Calculated properties

YHg3 (#194) by PBEsol + SOC -> EPC constant λ 0.62, partial λ of the lowest three phonon branches relative to λ_tot 25 %, critical temperature for superconductivity 1.2 K, anisotropic superconducting transition temperature 1.2 K, superconducting transition temperature from the McMillan formula 1.4 K, Allen–Dynes T_c 1.4 K [measured: superconducting temperature = 1 K (give or take 0.1, from the specific heat, on single crystals)]
Cu2PSe4 (I-42m) by r²SCAN -> EPC constant λ 0.55, partial λ of the lowest three phonon branches relative to λ_tot 33 %, critical temperature for superconductivity 1.2 K, anisotropic superconducting transition temperature 1.4 K, superconducting transition temperature from the McMillan formula 1.5 K, Allen–Dynes T_c 1.6 K
YPdAl4Ge2 (R-3m) by r²SCAN -> EPC constant λ 0.23, partial λ of the lowest three phonon branches relative to λ_tot 16 %, critical temperature for superconductivity 0.00 K, anisotropic superconducting transition temperature 0.00 K, phonon-enhanced Sommerfeld coefficient 4.6 mJ/(K² mol of formula units), spin-summed density of states at the Fermi energy 0.20 per eV per atom
MgNb3Ru4 (#139) by r²SCAN -> EPC constant λ 0.66, partial λ of the lowest three phonon branches relative to λ_tot 44 %, critical temperature for superconductivity 3.9 K, anisotropic superconducting transition temperature 4.5 K, superconducting transition temperature from the McMillan formula 4.2 K, Allen–Dynes T_c 4.3 K
fluorite-type PtSn2 by PBEsol + SOC -> EPC constant λ 0.35, partial λ of the lowest three phonon branches relative to λ_tot 64 %, critical temperature for superconductivity 0.00 K, anisotropic superconducting transition temperature 0.00 K, phonon-enhanced Sommerfeld coefficient 3.3 mJ/(K² mol of formula units), spin-summed density of states at the Fermi energy 0.34 per eV per atom
α-zirconium by r²SCAN -> EPC constant λ 0.54, partial λ of the lowest three phonon branches relative to λ_tot 64 %, critical temperature for superconductivity 1.4 K, anisotropic superconducting transition temperature 1.5 K, superconducting transition temperature from the McMillan formula 1.6 K, Allen–Dynes T_c 1.6 K [measured: electron–phonon coupling constant = 0.41 (hcp, by McMillan's formula, Coulomb pseudopotential taken as 0.13), superconducting temperature = 0.546 K (magnetic)]
rock-salt yttrium antimonide by PBEsol + SOC -> EPC constant λ 0.11, partial λ of the lowest three phonon branches relative to λ_tot 34 %, critical temperature for superconductivity 0.00 K, anisotropic superconducting transition temperature 0.00 K, phonon-enhanced Sommerfeld coefficient 0.79 mJ/(K² mol of formula units), spin-summed density of states at the Fermi energy 0.15 per eV per atom
Heusler TmCu2In by r²SCAN -> EPC constant λ 0.35, partial λ of the lowest three phonon branches relative to λ_tot 49 %, superconducting T_c without 4f moments 0.00 K, anisotropic superconducting T_c neglecting 4f magnetic moments 0.00 K, phonon-enhanced Sommerfeld coefficient 4.4 mJ/(K² mol of formula units), spin-summed density of states at the Fermi energy 0.35 per eV per atom
TaTe3 (#63) by r²SCAN -> EPC constant λ 0.51, partial λ of the lowest three phonon branches relative to λ_tot 19 %, critical temperature for superconductivity 0.82 K, anisotropic superconducting transition temperature 0.94 K, superconducting transition temperature from the McMillan formula 0.95 K, Allen–Dynes T_c 0.97 K
YAl2Ge2 (#164) by r²SCAN -> EPC constant λ 0.32, partial λ of the lowest three phonon branches relative to λ_tot 39 %, critical temperature for superconductivity 0.00 K, anisotropic superconducting transition temperature 0.00 K, phonon-enhanced Sommerfeld coefficient 4.5 mJ/(K² mol of formula units), spin-summed density of states at the Fermi energy 0.29 per eV per atom
La2Zn7In (P-4m2) by r²SCAN -> EPC constant λ 0.67, partial λ of the lowest three phonon branches relative to λ_tot 30 %, critical temperature for superconductivity 2.4 K, anisotropic superconducting transition temperature 2.6 K, superconducting transition temperature from the McMillan formula 2.7 K, Allen–Dynes T_c 2.8 K
VWMo (#107) by r²SCAN -> EPC constant λ 0.18, partial λ of the lowest three phonon branches relative to λ_tot 37 %, critical temperature for superconductivity 0.00 K, anisotropic superconducting transition temperature 0.00 K, phonon-enhanced Sommerfeld coefficient 3.2 mJ/(K² mol of formula units), spin-summed density of states at the Fermi energy 0.38 per eV per atom
Mo2Ga2C (#194) by r²SCAN -> EPC constant λ 0.30, partial λ of the lowest three phonon branches relative to λ_tot 13 %, critical temperature for superconductivity 0.00 K, anisotropic superconducting transition temperature 0.00 K, phonon-enhanced Sommerfeld coefficient 5.3 mJ/(K² mol of formula units), spin-summed density of states at the Fermi energy 0.35 per eV per atom
La2MgGa7 (#115) by r²SCAN -> EPC constant λ 0.74, partial λ of the lowest three phonon branches relative to λ_tot 20 %, critical temperature for superconductivity 3.8 K, anisotropic superconducting transition temperature 4.0 K, superconducting transition temperature from the McMillan formula 4.1 K, Allen–Dynes T_c 4.2 K
CaLa4Te5 (I4/mmm) by r²SCAN -> EPC constant λ 0.43, partial λ of the lowest three phonon branches relative to λ_tot 21 %, critical temperature for superconductivity 0.28 K, anisotropic superconducting transition temperature 0.34 K, superconducting transition temperature from the McMillan formula 0.32 K, Allen–Dynes T_c 0.33 K
β-tin by PBEsol + SOC -> EPC constant λ 0.77, partial λ of the lowest three phonon branches relative to λ_tot 64 %, critical temperature for superconductivity 2.8 K, anisotropic superconducting transition temperature 2.9 K, superconducting transition temperature from the McMillan formula 3.1 K, Allen–Dynes T_c 3.2 K [measured: electron–phonon coupling constant = 0.72 (inversion of superconducting tunnelling spectra), superconducting temperature = 3.72 K]